ordered InP0.5As0.5 (space group Cm, #8) by PET-OMat-S+D3(BJ) (machine-learned potential) -> energy of formation -0.17 eV per atom
Ti4LaCa2LiO12 (space group I4/mmm, #139), constrained to the LiSr2LaTi4O12 lattice by r2SCAN0 -> calculated smallest direct gap 4.585 eV
murashkoite (iron monophosphide), (001) in-plane biaxial strain of -1% by DFT-PBE -> volume 11.2 Å³ per atom [expt.: unstrained FeP (Pnma): volume = 11.80 Å³/atom (diffraction)]
Ta3HfSi4 (space group Pmma, #51) by DFT (LDA) -> density of states within about 0.4 eV of the Fermi level 0.406 states/eV per atom
PtCdSe2 (space group P-3m1, #164) by MACE-MPA-0 (machine-learned potential) (remark: doubtful: it relaxed to a cell whose proportions differ from the given one's by over 8%) -> energy of formation -0.19 eV per atom
FeNi (space group R-3m, #166), ε_[11-20] = -2%, uniaxial by DFT-PBEsol -> lattice constant c 12.24 Å, density 8.927 g/cm³, mean distance to the nearest neighbour 2.420 Å, shortest distance from Fe to its first shell of neighbours 2.420 Å, longest distance from Fe to its first shell of neighbours 2.486 Å, mean transverse strain 0.607 % [expt.: unstrained FeNi (tetrataenite, P4/mmm): density = 8.275 g/cm³ (calculated from cell)]
ferrous sulfide, 2D sheet by DFT-PBE -> work function 4.87 eV
chromium niobate (space group I-4m2, #119), (001) in-plane biaxial strain of +2% by DFT-PBEsol -> net moment 0.49 μB per atom
Sn2CaPbO6 (space group P4/mmm, #123) by DFT-PBE -> volume 13.7 Å³ per atom
ordered In0.875Al0.125N (space group Pm, #6) by GFN1-xTB (tight binding) -> lowest optical phonon at the zone centre (negative if imaginary) 48.48 cm⁻¹
AlInAsSb (space group R3m, #160) by DFT-r2SCAN -> volume 28.9 Å³ per atom
TcO3 (space group Pm-3m) by r2SCAN+SOC -> Poisson's ratio (Hill average) 0.273, longitudinal speed of sound in a polycrystal 9.314 km/s, transverse speed of sound in a polycrystal 5.202 km/s, elastic Debye temperature 733.3 K
In3GaS4, sheet, +0.5% biaxial strain in its plane by DFT-PBEsol (remark: doubtful) -> shortest distance from Ga to its first shell of neighbours 2.356 Å
hafnium dodecaboride (space group Fm-3m, #225) by DFT-PBEsol -> density 5.154 g/cm³, mean distance to the nearest neighbour 1.752 Å, lattice constant a 7.351 Å, mean distance from the Hf site to its 24 nearest neighbours 2.730 Å [expt.: a = 7.377 Å]
Sn7MgO8 (space group I4mm, #107) by PBE+D3(BJ) -> energy of formation -1.49 eV per atom
Co2Rh (space group P-3m1, #164), (0001) biaxial strain, ε∥ = +2%, ε⊥ = 0 by DFT-PBEsol -> density of states within about 0.2 eV of the Fermi level 1.141 states/eV per atom, spin polarisation near the Fermi level -7.95 %, largest spin moment on one atom 1.742 μB, energy relative to the unstrained cell 17.36 meV/atom, mean in-plane stress, positive in tension 10.96 GPa
Ti3FeSi4 (space group R3) by optB88-vdW (remark: doubtful: it includes the strain energy of another functional's geometry) -> energy of formation -0.40 eV per atom
AlNiLa2O6 (space group P4/mmm, #123) by MACE-MPA-0 (machine-learned potential) -> shear modulus (Hill average) 101.8 GPa, Young's modulus (Hill average) 257.5 GPa, elastic constant C11 310.0 GPa, elastic constant C12 121.5 GPa, elastic constant C13 128.0 GPa, elastic constant C33 270.4 GPa
Pb3GeSSe2Te, sheet by PBE+rVV10L (remark: doubtful) -> ionization potential 4.65 eV
Ge2SiN4 (space group Cc, #9), [010]–[001] shear strain: +2.25% by HSE06@PBE -> calculated smallest direct gap 4.260 eV
MnFeAs (space group P-62m), +1.5% biaxial strain in the (10-10) plane, other dimensions held by DFT-PBE -> net moment 1.50 μB per atom
Lu2GaAlO6 (space group R3) by DFT-HSE06 -> calculated smallest direct gap 6.140 eV
Sn3GeSi2N8 (space group Pm, #6), (001) in-plane biaxial strain of +1.5% by DFT-PBE -> volume 14.2 Å³ per atom
TaSiC2 (space group P3m1), -1% biaxial strain in the (10-10) plane by DFT-PBE -> volume 12.3 Å³ per atom
c-boron nitride, ε_[111] = -1.5%, uniaxial by GW (G₀W₀@LDA) -> calculated smallest direct gap 10.94 eV [expt.: BN (hexagonal (layered), P63/mmc): smallest direct gap = 6.42 eV (film, 300 K, photocurrent excitation spectroscopy)]
AgNaCl2 (space group P4/mmm, #123) by DFT-PBE -> mean electronic relative permittivity 3.877, long-wavelength refractive index (mean over directions) 1.969, birefringence (extraordinary less ordinary index) 0.005
TeBr2 (space group P42/mnm) by DFT (LDA) -> mean electron mass 0.38 electron masses
ferroelectric CDP by DFT-PBEsol -> volume 14.4 Å³ per atom [expt.: volume = 14.64 Å³/atom (diffraction)]
Co3CdO4 (space group Cm, #8) by DFT-PBEsol (remark: not the ground state) -> net moment 1.12 μB per atom
ordered AlAs0.25Sb0.75 (space group Cmmm, #65), 4 GPa by PET-OMat-S (machine-learned potential) -> volume 20.2 Å³ per atom
Mg3SSe2 (space group P3m1) by DFT-PBE -> lattice constant a 4.164 Å, lattice constant c 10.22 Å, density 2.846 g/cm³, mean distance to the nearest neighbour 2.526 Å, shortest distance from Mg to its first shell of neighbours 2.465 Å, longest distance from Mg to its first shell of neighbours 2.593 Å
ordered Cd0.5Zn0.5Te (space group Pmn21, #31), (001) in-plane biaxial strain of +1% by PBE+D3 -> calculated band gap 1.08 eV